In the lab, Sr2TiO4 (I4/mmm) shows a thermal conductivity of 2.9 W/(m K) (film, 200 nm, along c, 295 K, time-domain thermoreflectance). r2SCAN meta-GGA gives monoclinic strontium orthotitanate (Sr2TiO4) (space group P21/c, #14) (temperature: 300 K) a lattice thermal conductivity of 1.9 W/(m K), an isotopically pure lattice thermal conductivity of 1.9 W/(m K), a lattice thermal conductivity in 100 nm grains of 1.7 W/(m K), a lattice thermal diffusivity of 0.90 mm²/s, an isochoric heat capacity of 2.16 MJ/(m³ K) and a heat capacity weighted anharmonic linewidth percent of frequency of 3.6.
r2SCAN meta-GGA gives monoclinic Ho2Te4O11 (space group C2/c, #15) (temperature: 300 K) a median free path (heat carriers) of 33 nm, a median speed (heat carriers) of 2.4 km/s and a median lifetime (heat carriers) of 13 ps.
HSE06 + spin-orbit coupling gives conduction electrons in orthorhombic tellurium dioxide (TeO2) (space group Pmc21, #26) a Seebeck coefficient at 300 K (doping 1e+18 per cm³) of -589 μV/K, a Seebeck coefficient at 300 K (doping 1e+19 per cm³) of -392 μV/K, a Seebeck coefficient at 300 K (doping 1e+20 per cm³) of -208 μV/K and a Seebeck coefficient at 300 K (doping 1e+21 per cm³) of -75 μV/K.
r2SCAN + spin-orbit coupling predicts that holes in monoclinic Zn2Te3O8 (space group C2/c, #15) (remark: The holes are so heavy that they may hop rather than move in bands, which the calculation assumes) has a Seebeck coefficient at 600 K (doping 1e+18 per cm³) of 810 μV/K, a Seebeck coefficient at 600 K (doping 1e+19 per cm³) of 612 μV/K, a Seebeck coefficient at 600 K (doping 1e+20 per cm³) of 413 μV/K and a Seebeck coefficient at 600 K (doping 1e+21 per cm³) of 213 μV/K.